Computed values

PET-OMat-S (machine-learned potential) predicts that Na2BaNI (P4/mmm) has a bulk modulus of 26 GPa.
MACE-MPA-0 (machine-learned potential) gives GeSi3C (R3m) a bulk modulus of 93 GPa.
PET-MAD-S 1.6 (machine-learned potential) gives W4Mo3 (Fmm2) a bulk modulus of 210 GPa.
SevenNet-l3i5 (machine-learned potential) predicts that BaSrZr2O6 (Fm-3m) has a bulk modulus of 151 GPa.
MEAM (force field) gives face-centered cubic W (remark: doubtful: the cell is unstable against strain in DFT) a bulk modulus of 299 GPa. As measured, W (bcc, Im-3m) has a bulk modulus of 323 GPa.
rigid-ion Morse (force field) gives ZrGeO4 (Cmmm) a bulk modulus of 275 GPa. As measured, ZrGeO4 (I41/a) has a bulk modulus of 238 GPa (high-pressure angle-dispersive powder X-ray diffraction).
PET-OMAD-S+D3(BJ) (machine-learned potential) gives In2PAs (P-4m2) a bulk modulus of 64 GPa.
PET-OMat-S (machine-learned potential) predicts that AgCu2AuSn2 (I4mm) has a bulk modulus of 80 GPa.
rev-vdW-DF2 predicts that rock-salt SnS (Fm-3m) has a bulk modulus of 57 GPa. Measurements on SnS (Pnma) find a bulk modulus of 38.68 GPa (polycrystal, 97% dense, ultrasonic speeds).
MACE-MPA-0 (machine-learned potential) predicts that LaPtIn (P-62m) has a bulk modulus of 82 GPa.
PET-OMAD-S (machine-learned potential) gives Sc7YN8 (Cmmm) a bulk modulus of 196 GPa.
MACE-MPA-0 (machine-learned potential) predicts that MgZnO2 (P3m1) has a bulk modulus of 126 GPa.